ZnBe2TiGe2 [P4mm, No. 99]; r2SCAN+rVV10; theoretical electronic band gap: 0.00 eV
Ru3TiZr2As3 [Amm2, No. 38]; r2SCAN meta-GGA; E_f: -0.89 eV atom⁻¹
Hf4B2O11 [C2]; DFT (PBE); mass per unit volume: 6.92 g/cm3; formation energy ΔEcp relative to the most competing phases: 33 meV/atom; cohesive energy (E_coh): 7.37 eV atom⁻¹
MgK2C4 [Pn-3m, No. 224]; r2SCAN meta-GGA; E_f: 0.21 eV atom⁻¹
AcSCl [R-3m, No. 166]; r2SCAN meta-GGA; mass per unit volume: 5.50 g/cm3; formation energy ΔEcp relative to the most competing phases: -10 meV/atom; cohesive energy (E_coh): 5.30 eV atom⁻¹
Cr3SeCl7 [P3m1, No. 156]; r2SCAN+rVV10; volume per atom: 22.0 Å³ per atom
CsAsCl4 [P-1, No. 2]; r2SCAN+rVV10; net magnetic moment μ: 0.00 μB per atom
NdKTe2 [R-3m, No. 166]; DFT (PBE); volume per atom: 38.2 Å³ per atom; vs lab value: volume 36.97 Å³/atom (diffraction)
MoTa2B2 [Cmmm, No. 65], spin-restricted; DFT (PBE); mass per unit volume: 12.96 g/cm3; cohesive energy (E_coh): 7.60 eV atom⁻¹; DOS(EF): 0.26 per eV per atom
NeHg2Cl4 [I-4, No. 82]; HSE06 hybrid DFT; theoretical minimum direct band gap: 3.03 eV
SrGeAs2O8 [C2/m, No. 12]; HSE06 hybrid DFT; theoretical electronic band gap: 4.99 eV
Ba3AsTe [Fddd, No. 70]; r2SCAN meta-GGA; net magnetic moment μ: 0.19 μB per atom
NaAcRe2O6 [Pmn21]; r2SCAN meta-GGA; volume per atom: 12.4 Å³ per atom
Gd15YO20Se4 [P3m1]; r2SCAN meta-GGA (remark: the magnetic order is undecided); net magnetic moment μ: 0.17 μB per atom
NiHf5TmSb2 [Amm2, No. 38]; r2SCAN meta-GGA (remark: 4f moments left out); net magnetic moment μ: 0.00 μB per atom
TiAg2Cl6 [P42/mnm, No. 136]; r2SCAN+U+rVV10; mass per unit volume: 3.73 g/cm3; formation energy ΔEcp relative to the most competing phases: 20 meV/atom
molybdenum tribromide [Pmmn, No. 59]; r2SCAN+D4; maximum magnetic moment on an individual atom: 1.89 μB; μ_0M_s: 0.00 T
Eu3AsBr3 [Pm-3m, No. 221]; r2SCAN+rVV10; E_f: -2.04 eV atom⁻¹
HgCdO2 [C2/m]; r2SCAN+rVV10; mass per unit volume: 9.52 g/cm3; formation energy ΔEcp relative to the most competing phases: -13 meV/atom; cohesive energy (E_coh): 2.84 eV atom⁻¹
LaMn2C2 [I4/mmm]; r2SCAN meta-GGA; net magnetic moment μ: 0.64 μB per atom
VCoO3 [Cc, No. 9]; r2SCAN+U; mass per unit volume: 5.28 g/cm3; formation energy ΔEcp relative to the most competing phases: 56 meV/atom
silver orthovanadate [C2, No. 5], spin-restricted; r2SCAN meta-GGA; E_f: -1.21 eV atom⁻¹
LaZn3 [Cmcm]; DFT (PBE); volume per atom: 21.5 Å³ per atom
K2ZnSi [Cmcm]; HSE06 hybrid DFT; theoretical electronic band gap: 0.77 eV